Calculated properties

## AgLi2InF6 (space group R3)
SevenNet-0 (machine-learned potential) results
lowest zone-centre optic mode frequency (negative when imaginary): 58.27 1/cm

## V₂Sc₂O₇ (space group #12), FM spin arrangement
hybrid DFT (HSE06) results
maximum site-projected spin moment: 1.100 μ_B

## Al₅NbTi₆ (space group #10), external pressure of 4 GPa
PET-MAD-S 1.6 (machine-learned potential) results
average volume per atom: 15.9 Å³ per atom

## Ga₃Al₅As₆Sb₂ (space group #8)
hybrid DFT (HSE06) results
calculated band gap E_g: 1.07 eV

## ScB2N3 (space group Amm2)
hybrid DFT (HSE06) results
calculated minimum vertical band gap: 1.981 eV

## C₄N₅Te₃ (space group #2)
HSE06+D3(BJ) results
formation energy from the elements: 0.64 eV per atom

## EuLiP (space group P63/mmc)
DFT (r2SCAN) results
formation energy from the elements: -1.19 eV per atom

## beta-gallium(II) sulfide (space group #194)
HSE06+D3 results
average volume per atom: 21.9 Å³ per atom
lab value: volume 21.57 Å³/atom (diffraction)

## Sc2GaF9 (space group P-3m1), -2.4% uniaxial strain along [0001]
hybrid DFT (HSE06) results
remark: doubtful
hole effective mass (harmonic mean over directions): 3.045 m₀

## AlTaO4 (space group P21/c)
HSE06+BSE results
binding energy E_b of the lowest-energy direct exciton: 0.778 eV
energy of the lowest optically active exciton: 4.694 eV
refractive index at 589 nm including excitonic effects: 2.196

## SnMo3Se2Te6 (space group P3m1)
PET-OMat-S (machine-learned potential) results
remark: doubtful: it includes the strain energy of another functional's geometry
formation energy from the elements: -0.23 eV per atom

## Bi₂SnHg (space group #221)
DFT (r2SCAN) results
theoretical density: 10.27 g/cm3
nearest-neighbor distance averaged over all atoms: 3.268 Å
unit-cell edge length a: 7.813 Å

## Sn2Se3Te (space group P-6m2)
rev-vdW-DF2 results
calculated band gap E_g: 0.00 eV

## C₁₆H₄F₆N₂S₂ (space group #2)
DD-RSH-CAM results
calculated band gap E_g: 4.36 eV

## HgAg₂SiS₃Te (space group #8), (010) in-plane biaxial strain of -2%
DFT (r2SCAN) results
calculated band gap E_g: 0.51 eV

## chromium disulfide (space group #160)
hybrid DFT (HSE06) results
calculated minimum vertical band gap: 1.317 eV

## Sn₂CuNiPd₄ (space group #47), +3% shear, axes [010] and [001]
DFT (r2SCAN) results
lowest zone-centre optic mode frequency (negative when imaginary): 82.78 1/cm

## carbon disulfide (space group #164)
RPA@r2SCAN results
formation energy from the elements: 1.45 eV per atom

## Al₄Ti₅ (space group #193)
r2SCAN+D3(BJ)-ATM results
average volume per atom: 16.0 Å³ per atom

## ordered ZrSe₁.₂Te₀.₈ (space group #164), (0001) in-plane biaxial strain of -0.5%
DFT (r2SCAN) results
average DOS within approximately ±0.4 eV of the Fermi level: 0.228 states/eV per atom

## RhTa (space group #221), keeping the ScRh lattice
hybrid DFT (HSE06) results
average DOS within approximately ±0.2 eV of the Fermi level: 1.048 states/eV per atom
mean magnitude of the group velocity on the Fermi surface: 5.473 10⁵ m/s

## RhCsS₂ (space group #160)
PBEsol+SOC results
calculated minimum vertical band gap: 1.160 eV

## AgCuPt₆Fe₂ (space group #8)
PBEsol+SOC results
average DOS within approximately ±0.2 eV of the Fermi level: 0.744 states/eV per atom
maximum site-projected spin moment: 3.057 μ_B
largest magnitude of the atomic orbital moment μ_L: 0.074 μ_B

## RhIrFe₂Zr₄ (space group #123)
DFT (PBEsol) results
average DOS within approximately ±0.2 eV of the Fermi level: 0.645 states/eV per atom
spin polarization near the Fermi level: 34.45 %
maximum site-projected spin moment: 1.331 μ_B

## LiH₄PCO₃ (space group #14)
SevenNet-0+D3(BJ) (machine-learned potential) results
average volume per atom: 9.7 Å³ per atom
lab value: volume 9.95 Å³/atom (85 K, diffraction)

## AgNi₇ (space group #225), keeping the Cu₇Ag lattice
HSE12 results
calculated band gap E_g: 0.00 eV

## CuCoSnS4 (space group Imma)
BEEF-vdW results
hole effective mass (harmonic mean over directions): 1.310 m₀

## TiHfSr₂O₆ (space group #123), external pressure of 10 GPa
mBEEF results
average volume per atom: 12.3 Å³ per atom

## SbTeSe₄ (space group #10)
OFR2 results
average DOS within approximately ±0.4 eV of the Fermi level: 0.361 states/eV per atom

## Ga₃Lu (space group #139)
PET-OMat-S (machine-learned potential) results
Hill shear modulus: 27.33 GPa
E_VRH: 72.10 GPa
second-order elastic constant C11: 102.9 GPa
second-order elastic constant C12: 46.21 GPa
second-order elastic constant C13: 45.16 GPa
second-order elastic constant C33: 120.2 GPa

## Cd₄Pb₆Se₄TeS₅ (space group #6)
TASK results
hole effective mass (harmonic mean over directions): 0.326 m₀

## Bi₈O₈Te₃S (space group #123)
SCAN+rVV10 results
average DOS within approximately ±0.4 eV of the Fermi level: 0.036 states/eV per atom